Computed values

ZrWO4 (P2/c) by CHGNet 0.3.0 (machine-learned potential) (remark: without LO-TO splitting) => highest zone-center phonon 747 cm⁻¹
PbSnS2 (P21/m) by rSCAN (remark: doubtful: it includes the strain energy of another functional's geometry) => energy relative to the Pmc21 order 18.11 meV/atom
ordered In0.5Ga0.25Al0.25Sb (Cm) by SevenNet-0 (machine-learned potential) => lowest optical phonon at the zone centre (negative if imaginary) 41.12 cm⁻¹
calcite-type scandium borate (R-3c), biaxial ε_∥ = -2%, (11-20) plane by DFT (PBE) => strain normal to the (11-20) plane 1.426 %
ordered Ge0.625Si0.375 (Cm), biaxial ε_∥ = +1%, (001) plane by optB88-vdW => volume 22.9 Å³ per atom
SrYIr4C4 (F222) by DFT (PBE) (remark: doubtful: it includes the strain energy of another functional's geometry) => formation energy 0.11 eV per atom
In2ScAlO6 (P-6m2) by B3LYP => computed band gap 4.25 eV
trigonal potassium hexafluorogermanate, uniaxial strain ε = +0.75% along [0001] by PET-OMAD-S (machine-learned potential) => volume 14.3 Å³ per atom; vs measured: unstrained K2GeF6 (P-3m1): volume 14.13 Å³/atom (diffraction)
ordered Mg0.25Zn0.75O (Cc), biaxial ε_∥ = -2%, (001) plane by DFT (r2SCAN) => longest distance from O to its first shell of neighbours 1.986 Å, strain normal to the (001) plane 2.224 %
ordered W3Ga0.5Al0.5 (Pm-3) by MACE-MPA-0 (machine-learned potential) (remark: without LO-TO splitting) => highest zone-center phonon 344 cm⁻¹
Li2NbBiO6 (R3), -3% (0001) biaxial strain, out-of-plane dimension fixed by PBE0@PBE => computed band gap 3.70 eV
ordered W0.5Mo0.5O3 (P4mm), biaxial ε_∥ = -2.4%, (001) plane by HSE06@PBE => computed band gap 1.79 eV
PbBeS2 (R3m) by DFT (PBE) (remark: doubtful: it includes the strain energy of another functional's geometry) => formation energy -0.47 eV per atom
Sr3NiIrO6 (R-3c) by DFT (PBE) (remark: doubtful: it includes the strain energy of another functional's geometry) => formation energy -2.01 eV per atom
CdBe5S3Te3 (P3m1) by PET-OMAD-S (machine-learned potential) => lowest optical phonon at the zone centre (negative if imaginary) 27.82 cm⁻¹
In2AuSb3 (Cm), Imm2 site ordering by RPBE => density of states within about 0.4 eV of the Fermi level 0.481 states/eV per atom
MnZn (Pm-3m) by HSEsol => largest spin moment on one atom 3.957 μB; vs measured: Mn0.50Zn0.50 (alloy, β1, CsCl type, Pm-3m): ordered moment 3.4 μB (for Mn, canted, total Mn moment, neutron diffraction)
2H-tungsten diselenide, biaxial ε_∥ = -1.5%, (0001) plane by PBE0@PBE => computed band gap 1.95 eV; vs measured: unstrained WSe2 (P63/mmc): band gap 1.2 eV (indirect)
ordered Mg0.4Cd0.2Hg0.4S (I-4m2) by DFT (LDA) => hole mass (harmonic mean over directions) 0.330 m_e
NbWC (P3m1) by DFT (PBEsol) => volume 13.0 Å³ per atom
TaNbO5 (Pm), at 12 GPa by PET-OMat-S (machine-learned potential) => volume 12.5 Å³ per atom
tin diselenide, 2D form, isotropic in-plane strain of +3% by DFT (PBE) => lowest optical phonon at the zone centre (negative if imaginary) 103.8 cm⁻¹
ordered InP0.5As0.5 (P-4m2), biaxial ε_∥ = +2.4%, (001) plane by revTPSS (remark: without LO-TO splitting) => highest zone-center phonon 283 cm⁻¹
Ti8CN3 (P2/m) by PET-MAD-S 1.6 (machine-learned potential) (remark: without LO-TO splitting) => highest zone-center phonon 658 cm⁻¹
MgCd4O5 (Cm), +2% uniaxial strain along [010], other dimensions held by HSE03 => computed band gap 1.29 eV
spinel ZnFe2O4 (Fd-3m), spins ferromagnetic by DFT (PBEsol) => spin polarisation near the Fermi level -5.86 %
Au3Ag2Cu7 (P-4m2) by DFT (PBEsol) => lattice constant a 3.770 Å, lattice constant c 11.54 Å, density 12.67 g/cm³, mean distance to the nearest neighbour 2.636 Å
zirconium silicate (F-43m) by DFT (PBE) => volume 23.8 Å³ per atom; vs measured: ZrSiO4 (I41/amd): volume 10.88 Å³/atom (diffraction)
ordered Hg0.5Zn0.5S0.5Se0.5 (R3m), biaxial ε_∥ = +3%, (0001) plane by HSE06@PBE => computed band gap 0.98 eV
Ti2SiGe (C2/m) by DFT (LDA) => computed band gap 0.00 eV
TaSbSe5 (I4mm) by SCAN => density of states within about 0.2 eV of the Fermi level 0.420 states/eV per atom
LuF3 (P-3m1), -1.2% uniaxial strain along [0001] by PBE+D3 => energy relative to the unstrained cell 1.992 meV/atom, uniaxial stress, positive in tension -3.866 GPa